(112̄0)-oriented Zr₂Pt₂GeSi surface in R3m, rhombohedral, 8.7 Å thick film / HSE06@PBE (remark: doubtful: the step to a band edge, which was taken from another method's bands, may not hold here) / calculated band gap: 0.24 eV
(101̄0)-oriented MgAl surface in R3̄m, rhombohedral, 4.4 Å thick film / LDA / calculated band gap: 0.00 eV; vs measured: bulk MgAl (phase not stated): band gap 0 eV (metallic, no gap)
indium(II) telluride (InTe) in P6₃/mmc, hexagonal, freestanding sheet, layer count 3 / r2SCAN+D3(BJ) / calculated band gap: 0.94 eV; vs measured: InTe (P63/mmc): band gap 1.8 eV (film, 2 layers, scanning tunnelling spectroscopy)
(010)-oriented ordered GeS₀.₅Te₀.₅ surface in Cm, monoclinic, 4.0 Å thick film / rSCAN / calculated band gap: 1.22 eV
HfTi₂Nb₃N₆ in C2/m, monoclinic / LAK / calculated band gap: 0.00 eV
rock-salt sodium bromide in Fm3̄m, cubic / AM05 / calculated band gap: 4.24 eV; vs measured: band gap 7.1 eV
(112̄0)-oriented CdHgSSe surface in P3m1, trigonal, 4.2 Å thick film / r2SCAN / calculated band gap: 2.12 eV
(110)-oriented ordered Zr₀.₅Ti₀.₅O₂ surface in C2/m, monoclinic, 11.0 Å thick film / HSE06 / calculated band gap: 4.87 eV; vs measured: bulk Zr0.5Ti0.5O2 (alloy, Pbcn): band gap 3.65 eV (diffuse reflectance at room temperature)
Au₂Cu₅ in C2/m, monoclinic / PBEsol / calculated band gap: 0.00 eV
HfSi₂N₄ in R3m, rhombohedral / HSE06@PBE / calculated band gap: 3.50 eV
hexagonal close-packed lutecium / PBE+D3(BJ)+SOC / calculated band gap: 0.00 eV; vs measured: band gap 0 eV (a metal, no gap)
HfSi₂O₆ in C2, monoclinic / PBEsol / calculated band gap: 5.07 eV
yttrium orthoniobate (YNbO₄) in P2/c, monoclinic / HSE06@PBE / calculated band gap: 5.37 eV; vs measured: YNbO4 (C2/c): optical gap 4.3 eV (luminescence excitation spectrum)
(001)-oriented rock-salt magnesium monosulfide surface, 5.2 Å thick film / HSE06@PBE / calculated band gap: 4.34 eV
ordered Sn₀.₅Ge₀.₅O₂, film, in (001) orientation,, ~8 Å slab cut parallel to {101} of the tetragonal parent structure, with Te occupying the outermost O sites / LAK (remark: doubtful: the gap is so narrow that the bands may be crossed or inverted) / calculated band gap: 0.12 eV
Ti₃InO₆ in R3, rhombohedral / HSE06 / calculated band gap: 0.00 eV